When In5NP2As2 in R3m is calculated with vdW-DF3-opt1 (remark: without LO-TO splitting), the highest Γ-point phonon frequency is 489 cm^-1.

When Al₂Ag₂SSe₃ in C2, no. 5 (+3.6% uniaxial strain along [100]) is calculated with r2SCAN meta-GGA (remark: without LO-TO splitting), the highest Γ-point phonon frequency is 405 cm^-1.

We ran DFT (PBEsol) on Sn₂CdPb₂S₅ in R3̄m, no. 166 (+1.5% biaxial strain in the (0001) plane, other dimensions held) (remark: without LO-TO splitting) and found that its highest Γ-point phonon frequency is 230 cm^-1.

We ran r2SCAN meta-GGA on AlGaInP₃ in P6₃mc, no. 186 (remark: without LO-TO splitting) and found that its highest Γ-point phonon frequency is 455 cm^-1.

We ran SevenNet-0 (machine-learned potential) on WRu2Pd in P4/mmm (remark: without LO-TO splitting) and found that its highest Γ-point phonon frequency is 169 cm^-1.

We ran r2SCAN meta-GGA on GaIn₄P₄Sb in R3m, no. 160 (remark: without LO-TO splitting) and found that its highest Γ-point phonon frequency is 349 cm^-1.

When Al₃PtY₃Si₂ in P6̄2m, no. 189 is calculated with SevenNet-0 (machine-learned potential) (remark: without LO-TO splitting), the highest Γ-point phonon frequency is 273 cm^-1.

When ordered AlP₀.₈₇₅As₀.₁₂₅ in P3m1, no. 156 is calculated with PET-OMat-S (machine-learned potential) (remark: without LO-TO splitting), the highest Γ-point phonon frequency is 462 cm^-1.

When CsCl-type strontium telluride is calculated with vdW-DF3-opt2 (remark: without LO-TO splitting), the highest Γ-point phonon frequency is 80 cm^-1.

When Sn2SiS2Se4 in P3m1 (at 1 GPa) is calculated with PET-OMat-S+D3(BJ) (machine-learned potential) (remark: without LO-TO splitting), the highest Γ-point phonon frequency is 445 cm^-1.

When Zn₂AuMgSe₄ in I4̄2m, no. 121 (-1.2% biaxial strain in the (001) plane) is calculated with r2SCAN meta-GGA (remark: without LO-TO splitting), the highest Γ-point phonon frequency is 296 cm^-1.

We ran PBEsol+D3 on CaAsH in P2₁/m, no. 11 (remark: without LO-TO splitting) and found that its highest Γ-point phonon frequency is 1806 cm^-1.

When Hg₃Zn₃Se₂S₄ in Cm, no. 8 is calculated with DFT (PBEsol) (remark: without LO-TO splitting), the highest Γ-point phonon frequency is 316 cm^-1.

We ran HSE06 hybrid DFT on Heusler InPd₂Gd (+2% biaxial strain in the (001) plane, other dimensions held) (remark: without LO-TO splitting) and found that its highest Γ-point phonon frequency is 130 cm^-1.

When AuMoZr₂ in Fm3̄m, no. 225 (+3% biaxial strain in the (001) plane, other dimensions held) is calculated with HISS (remark: without LO-TO splitting), the highest Γ-point phonon frequency is 191 cm^-1.

When Co₃Fe₂Ge in P3̄m1, no. 164 (-3% uniaxial strain along [0001], other dimensions held) is calculated with r2SCAN meta-GGA (remark: without LO-TO splitting), the highest Γ-point phonon frequency is 310 cm^-1.

When B2 PdCu in Pm-3m is calculated with MEAM (force field) (remark: without LO-TO splitting), the highest Γ-point phonon frequency is 176 cm^-1.

When Al₂GaYN₄ in Pmm2, no. 25 (+2.4% uniaxial strain along [010]) is calculated with r2SCAN meta-GGA (remark: without LO-TO splitting), the highest Γ-point phonon frequency is 725 cm^-1.

We ran DFT-LDA on BiAsSe in C2/m, no. 12 (at 2 GPa) (remark: without LO-TO splitting) and found that its highest Γ-point phonon frequency is 207 cm^-1.

When cadmium silicon phosphide chalcopyrite (+1.2% uniaxial strain along [110]) is calculated with DFT (PBEsol) (remark: without LO-TO splitting), the highest Γ-point phonon frequency is 473 cm^-1.

We ran r2SCAN+D3(BJ) on orthorhombic SiSe2 in Ibam (remark: without LO-TO splitting) and found that its highest Γ-point phonon frequency is 508 cm^-1. In experiments on it, the highest zone-centre phonon is 515 cm⁻¹ (bulk chain structure of edge-sharing tetrahedra, Raman).

We ran r2SCAN meta-GGA on In4SnO8 in C2/m (remark: without LO-TO splitting) and found that its highest Γ-point phonon frequency is 715 cm^-1.

We ran HSE06 hybrid DFT on Co₂WTa₃ in Fmm2, no. 42 (+1.5% biaxial strain in the (001) plane) (remark: without LO-TO splitting) and found that its highest Γ-point phonon frequency is 345 cm^-1.

We ran DFT (PBEsol) on ordered GaP₀.₄As₀.₆ in Imm2, no. 44 (remark: without LO-TO splitting) and found that its highest Γ-point phonon frequency is 363 cm^-1.